[r²SCAN+rVV10] In2NiIr2Zr3Mg (space group Amm2, no. 38): density of states within about 0.2 eV of the Fermi level = 0.568 states/eV per atom
[OFR2] Hf2CS MAX phase: density of states within about 0.2 eV of the Fermi level = 0.178 states/eV per atom
[GGA-PBEsol] CuPt4Ni3 (space group P4/mmm, no. 123), +2% [001] uniaxial strain: density of states within about 0.2 eV of the Fermi level = 1.379 states/eV per atom, spin polarisation near the Fermi level = -43.81 %, largest spin moment on one atom = 0.695 μB, magnetocrystalline anisotropy (positive for an easy axis) = 0.204 meV/atom, magnetocrystalline anisotropy per volume (positive for an easy axis) = 2.508 MJ/m³, orbital moment of the most magnetic element = 0.017 μB
[r²SCAN] Al3Co4Ni2 (space group P-3m1, no. 164): density of states within about 0.2 eV of the Fermi level = 0.596 states/eV per atom, spin polarisation near the Fermi level = -47.22 %, shear modulus (Hill average) = 70.11 GPa, Young's modulus (Hill average) = 185.2 GPa, elastic constant C11 = 333.4 GPa, elastic constant C12 = 112.6 GPa
[GFN1-xTB (tight binding)] InB3NP3 (space group Pm), at 6 GPa: density of states within about 0.2 eV of the Fermi level = 0.183 states/eV per atom
[r²SCAN+SOC] PtCo (space group Pnma, no. 62): density of states within about 0.2 eV of the Fermi level = 0.671 states/eV per atom, largest spin moment on one atom = 2.125 μB, largest orbital moment on one atom, in size = 0.074 μB; vs measured: PtCo (P4/mmm): ordered moment = 1.7 μB (for Co, on a powder)
[GGA-PBEsol] Ca2Ag (space group I4/mmm): density of states within about 0.2 eV of the Fermi level = 0.890 states/eV per atom, mean Fermi velocity = 4.303 10⁵ m/s, energy relative to the I4/mcm structure = 19.98 meV/atom
[r²SCAN] Cd4CaSr5 (space group P4/mmm, no. 123), -2% (001) biaxial strain: density of states within about 0.2 eV of the Fermi level = 0.790 states/eV per atom, energy relative to the unstrained cell = 4.598 meV/atom, mean in-plane stress, positive in tension = -0.928 GPa
[vdW-DF2] V3Te4 (space group C2/m, no. 12): density of states within about 0.2 eV of the Fermi level = 0.679 states/eV per atom, spin polarisation near the Fermi level = 29.40 %, largest spin moment on one atom = 2.164 μB
[TM] In4AlN3As2 (space group Cm): density of states within about 0.2 eV of the Fermi level = 0.075 states/eV per atom
[GGA-PBEsol] NiSrS2O (space group Cmcm, no. 63): density of states within about 0.2 eV of the Fermi level = 0.573 states/eV per atom
[HSE] Co4Ge (space group C2/c, no. 15), moments aligned ferromagnetically: density of states within about 0.2 eV of the Fermi level = 0.306 states/eV per atom, spin polarisation near the Fermi level = -30.23 %, largest spin moment on one atom = 1.986 μB